DFT results

Task: estimate the GGA-PBEsol result for layered LiCrO$_{2}$ (opposite spins on successive (0001) layers).
Answer: highest spin moment of any atom 2.392 Bohr magnetons and ΔE vs. ferromagnetic start -1.97 meV per Cr atom
As measured, LiCrO2 (R-3m) has an ordered moment of 2.68 μB (for Cr, give or take 0.13).

Q: What does rev-vdW-DF2 give for PbSnO3 (Fd-3m)?
A: The 589 nm reflectivity is 18.22 %, the refractive index at 589 nm is 2.331, the extinction coefficient κ (λ = 589 nm) is 0.553, the refractive index at 193 nm is 2.163 and the extinction coefficient κ (λ = 193 nm) is 1.203.

Task: estimate the LDA result for BaSrNH (P6$_{3}$mc) (remark: doubtful: it includes the strain energy of another functional's geometry).
Answer: ΔH$_{f}$ -0.8 eV/atom

Task: estimate the GGA-PBEsol result for NiO (R-3m).
Answer: electron band mass 0.90 m_e

Task: estimate the revTPSS result for HfTiAsSb (P63mc).
Answer: V/N 20 A^3/atom

Q: What does GGA-PBEsol give for Rb$_{3}$KIn$_{4}$P$_{4}$H$_{4}$ (R3m) (remark: doubtful: two programs disagree under PBEsol)?
A: The directionally averaged hole effective mass (harmonic mean) is 0.501 m_e.

Q: What does r²SCAN give for CsI$_{3}$ (R-3m)?
A: The calculated band gap is 2.1 eV.
In experiments on CsI3 (Pnma), the band gap is 1.79 eV (single crystal).

Task: estimate the r²SCAN result for CuInSbS$_{4}$ (Imma).
Answer: cell length a 7.406 Å, lattice constant b 7.503 Å, c lattice constant 10.73 Å, calculated density 4.774 g/cm³ and nearest-neighbor distance averaged over all atoms 2.399 Å

Task: estimate the TM result for Pb$_{2}$Sn$_{3}$HgTe$_{6}$ (C2/m) (remark: doubtful: it includes the strain energy of another functional's geometry).
Answer: ΔH$_{f}$ -0.3 eV/atom

Q: What does GGA-PBEsol give for Co$_{6}$BSn$_{2}$ (P-62m) (with the lattice vectors of Co$_{6}$BGe$_{2}$)?
A: The nearest-neighbor distance averaged over all atoms is 2.185 Å and the mean Sn-site bond distance (CN = 11) is 2.508 Å.

Q: What does r²SCAN give for ZrGeSiN4 (Imma) ((001)-plane biaxial strain: +0.5%)?
A: The cell length a is 5.985 Å, the lattice constant b is 6.001 Å, the c lattice constant is 8.406 Å, the calculated density is 5.455 g/cm³, the nearest-neighbor distance averaged over all atoms is 1.892 Å and the shortest N nearest-neighbour distance is 1.756 Å.

Q: What does r2SCANh give for MgHgS$_{2}$ (Cm) (+1% (001) biaxial strain)?
A: The calculated band gap is 2.0 eV.

Q: What does MACE-MPA-0 (machine-learned potential) give for La$_{3}$SnO$_{2}$ (I4/mmm)?
A: The ΔH$_{f}$ is -2.3 eV/atom.

Q: What does MACE-MPA-0 (machine-learned potential) give for TaCu$_{5}$ (P4/mmm)?
A: The V/N is 13 A^3/atom.

Task: estimate the GGA-PBEsol result for Ba2SrSn3O9 (Cmmm).
Answer: V/N 14 A^3/atom

Task: estimate the r²SCAN result for NbAg$_{8}$ (I4/mmm).
Answer: stiffness matrix element C33 128.2 GPa, stiffness matrix element C44 53.79 GPa, ν$_{H}$ 0.394, longitudinal sound speed in the polycrystalline material 3.773 km s⁻¹, isotropic aggregate V$_{S}$ 1.581 km s⁻¹ and Debye temperature from elastic wave velocities 205.3 K

Task: estimate the AM05 result for Fe$_{4}$PtPd (F-43m) (noncollinear tetrahedral spin configuration).
Answer: total magnetic moment per atom 0.0 μB/atom

Q: What does HISS give for UGeSe (I4/mmm) (+1% axial strain in the [001] direction)?
A: The highest spin moment of any atom is 2.313 Bohr magnetons.
In experiments on unstrained UGeSe (UGeTe type, I4/mmm), the ordered moment is 0.3 μB (for U).

Q: What does LDA give for BaPbBr (R-3m) (remark: doubtful: it includes the strain energy of another functional's geometry)?
A: The ΔH$_{f}$ is -1.5 eV/atom.

Task: estimate the HSE result for MgInB4 (P6/mmm).
Answer: calculated band gap 0.0 eV

Task: estimate the vdW-DF-C09 result for In$_{2}$Sc$_{3}$Ga$_{2}$N$_{7}$ (I4mm) (remark: doubtful: it includes the strain energy of another functional's geometry).
Answer: ΔH$_{f}$ -1.1 eV/atom

Task: estimate the r²SCAN result for Co$_{4}$IrAl$_{5}$ (P4/mmm).
Answer: calculated band gap 0.0 eV

Task: estimate the r²SCAN result for VGe$_{2}$ (P6$_{2}$22).
Answer: ΔH$_{f}$ -0.1 eV/atom

Task: estimate the SevenNet-0 (machine-learned potential) result for Hf$_{3}$SnO$_{2}$ (C2/m).
Answer: V/N 16 A^3/atom

Q: What does rev-vdW-DF2 give for PtSn4S8Se2 (P3m1)?
A: The V/N is 23 A^3/atom.

Task: estimate the r²SCAN result for Ba$_{2}$SrCoSe$_{6}$ (Fm-3m).
Answer: V/N 29 A^3/atom

Q: What does GGA-PBEsol give for Sr2ScRuO6 (P-1) (with the lattice vectors of Sr2LaRuO6)?
A: The onset energy of strong light absorption (abs. coeff. 10/μm) is 1.490 eV, the 589 nm reflectivity is 32.27 %, the refractive index at 589 nm is 2.718, the extinction coefficient κ (λ = 589 nm) is 1.493, the refractive index at 193 nm is 1.711 and the extinction coefficient κ (λ = 193 nm) is 1.425.

Q: What does r²SCAN give for BaTi$_{4}$O$_{9}$ (Pmmn)?
A: The calculated smallest valence-to-conduction band gap at the same k-point is 3.453 eV.

Task: estimate the MACE-MPA-0 (machine-learned potential) result for NbSnSSe$_{3}$ (Cm) (remark: doubtful: it includes the strain energy of another functional's geometry).
Answer: ΔH$_{f}$ -0.5 eV/atom

Task: estimate the HSE06+D3 result for C5H10N10O2 (P-1) (at 0.5 GPa).
Answer: V/N 10 A^3/atom
Measurements on C5H10N10O2 (P-1) at ambient pressure find a volume of 10.41 Å³/atom (100 K, diffraction).

Task: estimate the AK13 result for MgAgCl3 (P-31m).
Answer: calculated smallest valence-to-conduction band gap at the same k-point 4.747 eV

Q: What does r²SCAN give for an isolated sheet of Sn$_{2}$HfS$_{6}$?
A: The electron affinity is 5.6 eV.